Computed values

According to evGW0@r²SCAN, Ga$_{2}$Al$_{3}$N$_{5}$ (R3m, rhombohedral) (ε$_{biax}$ = -2.4% in the (0001) plane) has a calculated direct gap E$_{g}$,dir of 4.774 eV. In the lab, Al0.6Ga0.4N (alloy, wurtzite, P63mc) shows a band gap of 4.72 eV (film, 295 K, optical transmission).

According to BEEF-vdW, Li2InAlSeS3 (P1) has a calculated direct gap E$_{g}$,dir of 2.632 eV.

According to DFT-HSE06, HfSH2 (Pmn21) has a calculated direct gap E$_{g}$,dir of 0.672 eV.

At the vdW-DF-cx level, InAlB$_{2}$N$_{4}$ (Pm, monoclinic) shows a calculated direct gap E$_{g}$,dir of 2.352 eV.

According to M06-HF, MgZnO$_{2}$ (R3m, rhombohedral) has a calculated direct gap E$_{g}$,dir of 10.97 eV. When MgZnO2 (alloy, P63mc) is measured, the band gap is 4.5 eV (film).

According to DD-r²SCANH, Sn3S2Se4 (Cm) (+1.5% biaxial strain in the (001) plane) has a calculated direct gap E$_{g}$,dir of 1.733 eV.

According to DFT-HSE06, In$_{4}$AsSb$_{3}$ (Pmm2, orthorhombic) (ε$_{biax}$ = -1% in the (001) plane) has a calculated direct gap E$_{g}$,dir of 0.222 eV, an E$_{strain}$ of 1.514 meV per atom and an avg. in-plane stress (+ = tension) of -0.732 GPa.

At the HISS level, WSnMo$_{2}$S$_{8}$ (P$\bar{6}$m2, hexagonal) shows a calculated direct gap E$_{g}$,dir of 1.466 eV.

At the r²SCAN0 level, Ga$_{2}$AsSb (P3m1, trigonal) (external pressure of 2 GPa) shows a calculated direct gap E$_{g}$,dir of 1.052 eV. As measured, GaAs0.5Sb0.5 (alloy, F-43m) at ambient pressure has a band gap of 0.81 eV.

According to GLLB-SC, BeZnPbTe$_{3}$ (Cc, monoclinic) has a calculated direct gap E$_{g}$,dir of 2.340 eV.

According to r²SCAN50, LiScRhP (F$\bar{4}$3m, cubic) has a calculated direct gap E$_{g}$,dir of 2.842 eV.

According to r²SCAN+rVV10, Zn$_{2}$GaNO$_{2}$ (Cmc2$_{1}$, orthorhombic) has a calculated direct gap E$_{g}$,dir of 1.525 eV.

At the DFT-r2SCAN level, InGa4P4Sb (R3m) shows a calculated direct gap E$_{g}$,dir of 0.205 eV.

According to DFT (LDA), B$_{2}$PSb (I$\bar{4}$2d, tetragonal) (keeping the B$_{2}$PAs lattice) has a calculated direct gap E$_{g}$,dir of 0.903 eV.

According to DFT-HSE06, Al2AsBi (R3m) has a calculated direct gap E$_{g}$,dir of 0.378 eV.

At the DD-r²SCANH level, H2SO4 (C2/c) (at 3 GPa) shows a calculated direct gap E$_{g}$,dir of 11.92 eV.

According to B3PW91, NiAs-type BaO has a calculated direct gap E$_{g}$,dir of 4.229 eV. As measured, BaO (NaCl type, Fm-3m) has a smallest direct gap of 3.98 eV (single crystal, 2 K, direct gap at X point).

According to DFT (LDA), Ag2ZnSnS4 (I-42m) (-0.5% biaxial strain in the (110) plane) (remark: doubtful: the gap is so narrow that the bands may be crossed or inverted) has a calculated direct gap E$_{g}$,dir of 0.054 eV.

At the DD-RSH-CAM level, Bi$_{2}$O$_{3}$ (R$\bar{3}$c, rhombohedral) shows a calculated direct gap E$_{g}$,dir of 4.216 eV. Measurements on Bi2O3 (β, tetragonal, P-421c) find a band gap of 2.58 eV.

According to DFT-HSE06, TiSi$_{3}$C$_{4}$ (Amm2, orthorhombic) has a calculated direct gap E$_{g}$,dir of 2.558 eV.

According to DSH, MgB$_{2}$C$_{2}$ (Pnnm, orthorhombic) (external pressure of 15 GPa) has a calculated direct gap E$_{g}$,dir of 2.727 eV.

According to GW (G₀W₀@HSE06), SiSe$_{2}$ (I$\bar{4}$2d, tetragonal) (keeping the SiS$_{2}$ lattice) has a calculated direct gap E$_{g}$,dir of 2.772 eV.

At the DFT-PBEsol level, Ag2InF5 (Immm) shows a calculated direct gap E$_{g}$,dir of 0.719 eV.

According to rVV10, Mg4TaPN6 (No. 8) has a calculated direct gap E$_{g}$,dir of 2.703 eV.

According to AK13, Ag$_{5}$BiF$_{8}$ (C2/m, monoclinic) has a calculated direct gap E$_{g}$,dir of 2.853 eV.

At the DD-PBE0+SOC level, NaBaAgSnS$_{4}$ (I$\bar{4}$, tetragonal) (external pressure of 3 GPa) shows a calculated direct gap E$_{g}$,dir of 3.063 eV.

According to DFT-HSE06, SbAsN$_{6}$ (R3, rhombohedral) has a calculated direct gap E$_{g}$,dir of 1.897 eV and a hole conductivity effective mass (directional harmonic mean) of 0.500 mₑ.

At the M06-SX level, kyawthuite (SbBiO4) (C2/c) shows a calculated direct gap E$_{g}$,dir of 4.269 eV.

According to DD-PBE0, zinc-blende GaN (F-43m) (-3% uniaxial strain along [111]) has a calculated direct gap E$_{g}$,dir of 2.984 eV. Measurements on unstrained GaN (zincblende, F-43m) find a band gap of 3.3 eV (0 K, direct).

At the r²SCANh level, Ga$_{3}$AlAs$_{3}$Sb (R3m, rhombohedral) shows a calculated direct gap E$_{g}$,dir of 0.788 eV.

At the OFR2 level, K2ThSnS4 (P2/m) shows a calculated direct gap E$_{g}$,dir of 1.685 eV.

At the r²SCAN+SOC level, SnSc$_{2}$Te$_{4}$ (R$\bar{3}$m, rhombohedral) shows a calculated direct gap E$_{g}$,dir of 0.693 eV.